## Ni<sub>4</sub>Cu<sub>3</sub>Co (space group P4/mmm)
SevenNet-l3i5 (machine-learned potential) results
elastic modulus C<sub>44</sub>: 90.88 GPa
ν<sub>H</sub>: 0.327
isotropic aggregate V<sub>P</sub>: 5.346 km/s
transverse elastic wave velocity in the polycrystal: 2.712 km/s
Debye temperature derived from elastic moduli: 405.2 K

## BClBrI (space group P2<sub>1</sub>/m), +0.5% biaxial strain in the (010) plane
HSE06+D3 results
cell volume per atom: 37 Å³/atom

## InCd<sub>2</sub>LiSe<sub>4</sub> (space group I-42m), +3% biaxial strain in the (001) plane, other dimensions held
HSE06 results
electron effective mass: 0.17 m_e

## anatase titanium(IV) oxide (space group I4<sub>1</sub>/amd), -0.5% uniaxial strain along [100]
PBEsol results
cell volume per atom: 11 Å³/atom
measured: unstrained TiO2 (I41/amd): volume = 11.17 Å³/atom (diffraction)

## Co<sub>4</sub>Ir<sub>2</sub>MoTa (space group Cmmm)
PET-OMat-S (machine-learned potential) results
wavenumber of the lowest-lying optical phonon at the Brillouin zone centre (negative if imaginary): 111.7 cm-1

## Ni4CuIn (space group F-43m)
MS-PBEl results
remark: doubtful: it includes the strain energy of another functional's geometry
heat of formation: 0.0 eV per atom

## AgAu3Sb (space group C2/c)
r2SCAN results
heat of formation: 0.1 eV per atom

## Zn<sub>2</sub>BeMgSe<sub>4</sub> (space group Aem2)
HSE06 results
relative energy vs. I-42m ordering: 7.420 meV/atom

## Pt2PdFe9 (space group P4/mmm), -1% uniaxial strain along [001]
PBEsol results
cell volume per atom: 12 Å³/atom

## PdCu2Al3 (space group P4/mmm)
revTPSS results
average DOS within approximately ±0.2 eV of the Fermi level: 0.240 states/eV per atom

## C18H10Cl2O2S2 (space group P-1), at 3 GPa
r²SCAN+D3(BJ) results
cell volume per atom: 10 Å³/atom
measured: C18H10Cl2O2S2 (P-1) at ambient pressure: volume = 11.20 Å³/atom (130 K, diffraction)

## AlPd<sub>3</sub> (space group P6<sub>3</sub>/mmc)
MACE-MPA-0 (machine-learned potential) results
Hill shear modulus: 25.16 GPa
Young's modulus (Voigt–Reuss–Hill average): 71.58 GPa
elastic modulus C<sub>11</sub>: 214.2 GPa
elastic modulus C<sub>12</sub>: 135.4 GPa
elastic modulus C<sub>13</sub>: 111.6 GPa
elastic modulus C<sub>33</sub>: 244.3 GPa

## VLiCs<sub>2</sub>I<sub>6</sub> (space group P-3m1), +2% uniaxial strain along [0001]
vdW-DF2 results
cell volume per atom: 42 Å³/atom

## thiourea (CH4N2S) phase VI (space group Pnma), at 6 GPa
HISS results
electron effective mass: 1.44 m_e

## YBa<sub>5</sub>C<sub>6</sub> (space group C2/m)
PBEsol results
average DOS within approximately ±0.4 eV of the Fermi level: 1.137 states/eV per atom

## Co<sub>2</sub>RuV (space group P4/mmm)
PET-OMat-S (machine-learned potential) results
heat of formation: -0.1 eV per atom